Computed values

## inverse perovskite Ti<sub>3</sub>InN
DFT-r2SCAN results
formation energy: -0.98 eV per atom

## C<sub>4</sub>H<sub>10</sub>N<sub>2</sub>O<sub>4</sub> in Pccn, (010) biaxial strain, ε = -1%
r2SCAN+D3(BJ) results
volume: 8.2 Å³ per atom
observed: unstrained C4H10N2O4 (Pccn): volume 8.60 Å³/atom (293 K, diffraction)

## ICl<sub>3</sub> in P-1
r2SCAN+D3(BJ) results
hole mass (harmonic mean over directions): 2.037 m_e

## MnAgCuAl in F-43m
PBEsol+SOC results
density of states within about 0.2 eV of the Fermi level: 0.342 states/eV per atom
largest spin moment on one atom: 3.528 μB
largest orbital moment on one atom, in size: 0.005 μB